Within r2SCAN+rVV10, Rb<sub>2</sub>HgTe<sub>2</sub> (No. 72) is found to have a static dielectric constant of 9.2. Within r2SCAN+rVV10, ordered MoSe<sub>1.5</sub>S<sub>0.5</sub> (No. 156) is found to have a static dielectric constant of 13.0. Within r2SCAN meta-GGA, NaH2S(SeH) (Cc) is found to have a static dielectric constant of 5.4. Within r2SCAN meta-GGA, Li<sub>2</sub>HfWO<sub>6</sub> (No. 146) is found to have a static dielectric constant of 35.5. Ca2SiO4 (Pna21) was studied in r2SCAN meta-GGA, where its static dielectric constant equals 10.9. Within r2SCAN+rVV10, TiO2 (Pmmn) is found to have a static dielectric constant of 29.6. In experiments on TiO2 (phase not stated), the static permittivity is 100 (typical value). Within r2SCAN meta-GGA, Rb<sub>2</sub>MoO<sub>4</sub> (No. 12) is found to have a static dielectric constant of 6.4. Within r2SCAN+rVV10, Na<sub>2</sub>Se<sub>2</sub> (No. 194) is found to have a static dielectric constant of 8.0. Y<sub>2</sub>CI<sub>2</sub> (No. 166) was studied in r2SCAN+rVV10, where its static dielectric constant equals 27.6. Within r2SCAN meta-GGA, Sr2ScTaO6 (C2/m) is found to have a static dielectric constant of 34.3. half-Heusler ZrRuTe was studied in r2SCAN meta-GGA, where its static dielectric constant equals 25.9. Within r2SCAN+rVV10, Tl<sub>2</sub>SrI<sub>4</sub> (No. 139) is found to have a static dielectric constant of 15.9. LiBeF<sub>3</sub> (No. 69) was studied in r2SCAN+rVV10, where its static dielectric constant equals 2.9. Within r2SCAN+rVV10, CdSb<sub>2</sub>S<sub>4</sub> (No. 166) is found to have a static dielectric constant of 80.2. Within r2SCAN+rVV10, Tl<sub>2</sub>PdAs<sub>2</sub>Se<sub>6</sub> (No. 147) is found to have a static dielectric constant of 23.9. Within r2SCAN+rVV10, AgSnCl<sub>3</sub> (No. 161) is found to have a static dielectric constant of 14.7. Cs<sub>2</sub>LiBiCl<sub>6</sub> (No. 225) was studied in r2SCAN+rVV10, where its static dielectric constant equals 12.3. chalcopyrite LiAlTe<sub>2</sub> was studied in r2SCAN+rVV10, where its static dielectric constant equals 7.6. YSeCl (Pmmn) was studied in r2SCAN+D4, where its static dielectric constant equals 10.5. HgUO4 (R-3m) was studied in r2SCAN+rVV10, where its static dielectric constant equals 27.4. cubic NaClO<sub>3</sub> was studied in r2SCAN meta-GGA, where its static dielectric constant equals 5.1. When NaClO3 (P213) is measured, the static permittivity is 5.28 (298 K, at 1 kHz). Y<sub>2</sub>GeO<sub>5</sub> (No. 15) was studied in r2SCAN meta-GGA, where its static dielectric constant equals 11.6. FeZrSe (No. 216) was studied in r2SCAN meta-GGA, where its static dielectric constant equals 36.7. gurimite (Ba<sub>3</sub>V<sub>2</sub>O<sub>8</sub>) was studied in r2SCAN meta-GGA, where its static dielectric constant equals 19.4. Measurements on it find a static permittivity of 11 (ceramic, at microwave frequency). Within r2SCAN meta-GGA, NaBF4 (Pmn21) is found to have a static dielectric constant of 5.0. Within r2SCAN meta-GGA, NaTaO<sub>3</sub> (No. 148) is found to have a static dielectric constant of 11.9. When NaTaO3 (Pnma) is measured, the static permittivity is 113.8 (polycrystal, microwave measurement at 3.52 GHz). Within r2SCAN meta-GGA, NaBaLuF6 (P312) is found to have a static dielectric constant of 7.9. Tl2Ag2ThTe4 (C2/m) was studied in r2SCAN+rVV10, where its static dielectric constant equals 24.5. Zr(SCN)<sub>2</sub>S (No. 2) was studied in r2SCAN+rVV10, where its static dielectric constant equals 14.9. half-Heusler FeTiTe was studied in r2SCAN meta-GGA, where its static dielectric constant equals 35.4. CsLi<sub>2</sub>Cl<sub>3</sub> (No. 44) was studied in r2SCAN meta-GGA, where its static dielectric constant equals 6.0. Within r2SCAN meta-GGA, AlTaO<sub>4</sub> (No. 13) is found to have a static dielectric constant of 19.1.